DFT results

kyawthuite (BiSbO$_{4}$) / HSE / ΔE$_{f}$: -1.3 eV per atom
MgZnSi$_{2}$As$_{4}$ (I$\bar{4}$) / at 0 K, r2SCAN / largest linear electro-optic coefficient at constant strain: 3.14 pm/V / constant-strain EO figure of merit n³r in the most favorable direction: 98.0 pm/V / maximum clamped EO figure of merit n³r/ε$_{r}$ (ε$_{r}$ in the field direction): 8.26 pm/V
C49 TiSi2 (Cmcm) / r²SCAN / phonon-limited resistivity at 300 K along the most conductive direction (r2SCAN): 13.06 μΩ·cm / r2SCAN electrical resistivity anisotropy ratio (max/min): 2.86 / phonon-limited resistivity at 77 K from the Ziman formula (r2SCAN): 1.02 μΩ·cm / r2SCAN phonon-limited TCR at 300 K: 0.438 % per K / Drude momentum relaxation time at T = 300 K calculated with r²SCAN: 26.0 fs / r2SCAN plasma frequency: 3.32 eV; vs experiment: TiSi2 (Fddd): plasma energy = 4.2 eV (Drude fit to optical constants)
defect chalcopyrite HgAl2Se4 (I-4) / HSE / calculated smallest direct gap: 2.46 eV
BaIn$_{2}$Pb$_{2}$ intermetallic (I4/mmm), element: Ba / PBEsol, harmonic / PBEsol frequency of the lowest zone-center optical mode (imaginary given as negative): 27 cm⁻¹ / PBEsol wavenumber of the highest mode at q = 0 with no LO-TO correction: 162 cm⁻¹ / minimum phonon wavenumber over wave vectors that double the unit cell (DFT-PBEsol, negative when imaginary): 23 cm⁻¹ / largest imaginary phonon frequency from PBEsol (shown as negative, 0 if none): 0 cm⁻¹ / ω$_{max}$ (PBEsol phonons): 166 cm⁻¹ / mean vibrational frequency calculated with the PBEsol functional: 73 cm⁻¹
Hg(IO$_{3}$)$_{2}$ (P2$_{1}$) / G0W0@r2SCAN (with r2SCAN's spin-orbit coupling added) / calculated minimum direct band gap (G0W0+SOC): 4.54 eV / calculated energy difference between the lowest direct and fundamental quasiparticle gaps (G₀W₀ including spin–orbit coupling): 0.14 eV
BaCuSF (P4/nmm) / an optimally tuned hybrid (PBE-based, with a spin-orbit correction) / calculated E$_{g}$,dir − E$_{g}$,fund (OT hybrid functional): 0.00 eV
ThBi$_{2}$ intermetallic (P4/nmm) / r²SCAN / ΔE$_{f}$: -0.7 eV per atom
Mg2Rh3Al2 (I4/mmm) / r²SCAN / calculated E$_{g}$: 0.0 eV
SnF$_{2}$ (tin fluoride) (Pbcn) / r²SCAN / calculated E$_{g}$: 3.4 eV
Zr5Sb3P (P63/mcm) / PBEsol, at 300 K with vibrations / atomic volume at 300 K with phonon contributions (PBEsol): 20.51 Å³/atom
Zr$_{2}$Mo$_{3}$Al intermetallic (P6$_{3}$/mmc) / anisotropic Eliashberg theory in r2SCAN / T$_{c}$ (anisotropic Eliashberg, r2SCAN): 2.9 K
TlAuO$_{2}$ (thallium gold oxide) (Cmcm) / HSE / calculated E$_{g}$: 2.3 eV
KHg$_{2}$InO$_{4}$ (potassium mercury indium oxide) (C2/m), gap: HSE06, wavelength: 589, thickness: 500 / an independent-particle absorption spectrum (r2SCAN, shifted to HSE06's gap) / calculated optical absorption edge minus bandgap: 0.66 eV / RI at 589 nm: 2.07 / birefringence at a wavelength of 589 nm: 0.404
CsGaF4 (P4/mmm) / r²SCAN / ΔE$_{f}$: -3.0 eV per atom
Sb(TeO$_{3}$)F (P2$_{1}$) / r²SCAN / high-frequency dielectric constant ε$_{∞}$: 4.23
CsZnF$_{3}$ (cesium zinc fluoride) (Pm$\bar{3}$m) / r²SCAN / magnetic moment per atom: 0.0 μB/atom
chalcopyrite MgSiN$_{2}$ / r2SCAN+rVV10 / ΔE$_{f}$: -1.4 eV per atom
defect chalcopyrite CdGa$_{2}$Se$_{4}$ / r2SCAN+D4 / ΔE$_{f}$: -0.7 eV per atom
La$_{2}$Ni$_{2}$Zn intermetallic (Immm) / r²SCAN / magnetic moment per atom: 0.0 μB/atom
W$_{2}$O$_{3}$Br$_{4}$ (C2/m) / r²SCAN (remark: the magnetic order is undecided) / magnetic moment per atom: 0.2 μB/atom
NaNbTeS (P2$_{1}$/m) / r²SCAN / ΔE$_{f}$: -1.1 eV per atom
RhBe$_{4}$Ge (rhodium beryllium germanide) (F$\bar{4}$3m) / anisotropic Eliashberg theory in PBEsol / superconducting critical temperature T$_{c}$ (anisotropic Migdal–Eliashberg): 0.1 K
LaRuSi3 (I4mm) / r²SCAN / calculated E$_{g}$: 0.0 eV; vs experiment: band gap = 0 eV (a metal, no gap)
MgBeSi (magnesium beryllium silicide) (P4/nmm) / r²SCAN / ρ(300 K) for 8 nm × 8 nm wire from r2SCAN: 52.9 μΩ·cm
La$_{5}$CuBi$_{3}$ intermetallic (P6$_{3}$/mcm) / r2SCAN+rVV10 / mass density: 8.22 g/cm³ / energy relative to competing phases: 29 meV atom⁻¹ / cohesive energy per atom: 4.56 eV per atom / density of states at the Fermi energy: 0.79 per eV per atom
BeSeO4 (I-4) / r²SCAN / volume: 13 Å³/atom
rock-salt ZrB (Fm-3m) / r²SCAN / mass density: 5.72 g/cm³ / energy relative to competing phases: 357 meV atom⁻¹ / cohesive energy per atom: 6.37 eV per atom / density of states at the Fermi energy: 0.55 per eV per atom; vs experiment: density = 6.7 g/cm³ (NaCl type, from X-rays)
c-Na$_{3}$PS$_{4}$ / optB86b-vdW / magnetic moment per atom: 0.0 μB/atom
TaTc$_{6}$Ga intermetallic (I4/mmm) / r²SCAN / mass density: 11.87 g/cm³ / energy relative to competing phases: 169 meV atom⁻¹ / cohesive energy per atom: 6.11 eV per atom / density of states at the Fermi energy: 0.85 per eV per atom
Ca$_{5}$Lu$_{3}$Ni$_{4}$ intermetallic (Pmm2) / r²SCAN / mass density: 4.95 g/cm³ / cohesive energy per atom: 3.72 eV per atom / density of states at the Fermi energy: 0.765 per eV per atom
LiSc4Se5 (R-3m) / r2SCAN+rVV10 / width of the transparency window above the lowest plasmon: 0.00 eV / width of the photon-energy range with indefinite permittivity: 0.26 eV / CIELAB chroma: 23 / CIELAB lightness: 39 / redness (a*): 8 / CIELAB yellow-blue coordinate b*: -22